Calculated properties

| crystal | space group | case | experimental value | functional | remark | result |
|---|---|---|---|---|---|---|
| InAlPSb | Pmm2, No. 25 | - | - | PBE0@PBE | - | calculated energy band gap 1.28 eV |
| Ba2ZrTiO6 | P4/mmm | - | - | hybrid DFT (HSE06) | - | calculated smallest direct gap 3.447 eV |
| stannite Ag2ZnSnS4 | - | (110) biaxial strain, ε = -0.75% | - | TASK | - | calculated energy band gap 1.14 eV |
| Cd2MnZnTe4 | Cm, No. 8 | - | - | DFT-PBEsol | - | frequency of the lowest Γ-point optical mode (negative values denote imaginary frequencies) 28.41 cm⁻¹ |
| tetragonal HfO2 | - | (110) biaxial strain, ε = -1% | unstrained HfO2 (P21/c): highest zone-centre phonon = 773 cm⁻¹ (Raman scattering) | DFT-PBE | without LO-TO splitting | ω_max(Γ) 667 cm⁻¹ |
| Cd2ZnTe3 | I-4m2, No. 119 | - | - | r2SCAN+rVV10 | - | calculated energy band gap 1.28 eV |
| SmO | P63/mmc, No. 194 | under 12 GPa | - | PET-OMat-S (machine-learned potential) | - | H − HB1 245.7 meV atom⁻¹ |
| rutile TiO2 | P42/mnm, No. 136 | ε_[001] = +1.2%, uniaxial | - | DFT-PBE | - | energy relative to the unstrained structure 1.661 meV atom⁻¹; stress along the uniaxial loading direction (positive for tension) 4.245 GPa |
| BC8 C | - | - | C (diamond, Fd-3m): highest zone-centre phonon = 1332 cm⁻¹ (single crystal, Raman) | DFT-PBEsol | without LO-TO splitting | ω_max(Γ) 1329 cm⁻¹ |
| Cu2CoSiS4 | I-42m, No. 121 | (001) biaxial strain, ε = +0.8% | - | optB88-vdW | - | mean density of states in a window of roughly ±0.4 eV centred on EF 0.378 states/eV per atom; maximum spin magnetic moment on a single atom 2.092 μB |
| L10 MnGa | P4/mmm, No. 123 | NM calculation | - | DFT-PBEsol | - | volume per atom 12.0 Å³/atom |
| BaPbHf2O6 | P4/mmm, No. 123 | - | - | SevenNet-0 (machine-learned potential) | - | volume per atom 14.6 Å³/atom |
| ZrTiO4 | Cmmm | +1.5% uniaxial strain along [001] | - | MACE-MPA-0 (machine-learned potential) | - | energy relative to the unstrained structure 2.390 meV atom⁻¹; stress along the uniaxial loading direction (positive for tension) 4.245 GPa |
| NaScO2 | I41/amd, No. 141 | - | - | DFT-PBE | without LO-TO splitting | ω_max(Γ) 465 cm⁻¹ |
| CdTeO4 | F-43m, No. 216 | under 1.5 GPa | - | DFT (r2SCAN) | - | calculated smallest direct gap 2.721 eV |
| HfZrSn2S8 | - | 2D sheet | - | DFT-PBEsol | - | reciprocal of the direction-averaged inverse hole effective mass 0.343 mₑ |
| B2 MgAu | Pm-3m, No. 221 | - | - | SevenNet-0 (machine-learned potential) | without LO-TO splitting | ω_max(Γ) 163 cm⁻¹ |
| CuInCl4 | P2/m, No. 10 | under 8 GPa | - | DFT (LDA) | - | volume per atom 18.0 Å³/atom |
| TaNb2P3 | P-6m2, No. 187 | - | - | PET-OMAD-S (machine-learned potential) | - | volume per atom 15.5 Å³/atom |
| Ag3AuIn4N4I4 | C2, No. 5 | ε_[010] = -1.2%, uniaxial | - | PET-OMat-S (machine-learned potential) | - | volume per atom 25.0 Å³/atom |
| CsMn2P2 | I4/mmm, No. 139 | ↑↓↑↓ spin stacking of (100) planes | - | DFT (r2SCAN) | doubtful: it includes the strain energy of another functional's geometry | energy relative to the FM-initialized state -137.5 meV per Mn atom |
| CoNbO4 | Cmmm, No. 65 | - | - | DFT-PBE | - | mean density of states in a window of roughly ±0.2 eV centred on EF 0.346 states/eV per atom |
| B6AlSb7 | Cm, No. 8 | ε_[100] = +1.2%, uniaxial | - | DFT-PBE | - | energy relative to the unstrained structure 1.236 meV atom⁻¹; stress along the uniaxial loading direction (positive for tension) 1.684 GPa |
| rhombohedral RbGeI3 | - | (10-10) biaxial strain, ε = -3% | - | vdW-DF-cx | doubtful: the k-mesh, or the interpolation on it, may be too coarse | reciprocal of the direction-averaged inverse hole effective mass 0.070 mₑ; energy relative to the unstrained structure 6.762 meV atom⁻¹ |
| Ta2MoCN2 | Amm2 | - | - | PET-MAD-S 1.6 (machine-learned potential) | without LO-TO splitting | ω_max(Γ) 732 cm⁻¹ |
| GeSi7 | P-43m | -1% uniaxial strain along [111] | - | GFN1-xTB (tight binding) | - | energy relative to the unstrained structure 0.941 meV atom⁻¹; stress along the uniaxial loading direction (positive for tension) -1.352 GPa |
| K2Zn3P2Br2 | Ima2, No. 46 | [001]–[100] shear strain: +1.5% | - | HSE06@PBE | - | calculated smallest direct gap 3.051 eV |
| Al2O3 | R3m, No. 160 | (0001) biaxial strain, ε = -0.75% | unstrained Al2O3 (hR10, R-3c): band gap = 8.7 eV (ceramic, >99% purity) | revTPSS | - | calculated smallest direct gap 4.255 eV |
| InGaNSb | R3m, No. 160 | (0001) biaxial strain, ε = +1.6% | - | DFT-PBE | doubtful | Fermi-surface average of vF 4.073 10⁵ m/s |
| BiAsO4 | P-4m2, No. 115 | - | - | DFT-PBE | - | mean density of states in a window of roughly ±0.2 eV centred on EF 0.523 states/eV per atom |
| V3Sb2Se3 | P-62m | +1.2% uniaxial strain along [0001] | - | DFT-PBEsol | - | unit cell dimension a 7.152 Å; unit-cell parameter c 3.537 Å; density ρ 6.711 g/cm^3; mean NN distance 2.554 Å; smallest first-neighbour distance of selenium 2.461 Å; longest Se–neighbour distance in the first coordination sphere 2.480 Å |
| SrLaZnSbO6 | F-43m, No. 216 | - | - | MACE-MPA-0+D3(BJ) (machine-learned potential) | without LO-TO splitting | ω_max(Γ) 780 cm⁻¹ |